Calculated properties

[r²SCAN+D4] AgPS3 [C2/m]: calculated band gap = 1.26 eV
[r²SCAN+rVV10] NaLa6FeI12 [R-3]: largest atomic moment = 1.45 μB, magnetisation = 0.00 T, lead of parallel spins over the best other order = -17 meV per magnetic atom
[r²SCAN+rVV10] RbAsO2 [Ibam]: volume = 21.2 Å³ per atom; vs measured: RbAsO2 (Pbcm): volume = 19.13 Å³/atom (diffraction)
[HSE06+D3] Pt2SiS6 [P-31m]: calculated band gap = 1.54 eV
[HSE] NaLiGeO3 [Cc]: calculated band gap = 5.23 eV
[r²SCAN+U] Ba2CoFeO6 [Cc]: formation energy = -2.03 eV per atom
[HSE] CsMgP [P4/nmm]: calculated least direct gap = 2.01 eV
[r²SCAN] Ac2MoH6 [Fm-3m]: formation energy = -0.51 eV per atom
[r²SCAN] Ba4OSeI4 [I222]: volume = 42.3 Å³ per atom
[r²SCAN+rVV10] Pb6MgGe7O21 [R-3]: volume = 14.2 Å³ per atom
[r²SCAN] LaMnGe3 [I4mm]: density = 6.78 g/cm³, cohesive energy = 4.20 eV/atom, states at Fermi level = 0.456 per eV per atom
[r²SCAN] Ba2PbThO6 [Fm-3m]: volume = 17.3 Å³ per atom
[GGA-PBE] KAlSe2 [I-42d]: volume = 29.8 Å³ per atom
[HSE] PdPtI4 [C2/c]: calculated least direct gap = 1.73 eV
[PBEsol+DMFT at 600 K] CaMoO3 [Imma], double counting: following, kelvin: 600: magnetic ions' share of the states at the poorer edge of the gap by DMFT, taken as 0 if there is no gap or a wide band sets it = 0.0 %
[r²SCAN] rock-salt RbCl [Fm-3m]: formation energy = -2.23 eV per atom; vs measured: formation enthalpy = -430.86 kJ/mol, or -2.2328 eV/atom (298 K)
[GGA-PBE] TiHgB [P-3m1]: formation energy = -0.55 eV per atom
[r²SCAN] BaPt2As2 [I4/mmm]: density = 10.70 g/cm³, energy above competing phases = 54 meV/atom, cohesive energy = 4.69 eV/atom, states at Fermi level = 0.40 per eV per atom
[r²SCAN] MgFe2As2 [P2/c]: largest atomic moment = 3.05 μB, magnetisation = 0.00 T, size of the spin polarisation at Fermi level = 0.0 %, lead of parallel spins over the best other order = -82 meV per magnetic atom
[HSE] Ba2AuAsF2 [P63/mmc]: formation energy = -2.48 eV per atom
[r²SCAN+rVV10] As5N2S8Br5 [P1]: formation energy = -0.04 eV per atom
[r²SCAN+U] cobalt trifluoride [I41/a]: density = 2.90 g/cm³; vs measured: CoF3 (phase not stated): density = 3.88 g/cm³ (hexagonal crystals)
[r²SCAN+U] CoAs2O6 [P-31m]: shear modulus = 86.1 GPa, Young's modulus = 221 GPa
[DD-r²SCANH] K2LiVO4 [C2/m]: excess of the least direct gap over the band gap by DD-r2SCANH = 0.05 eV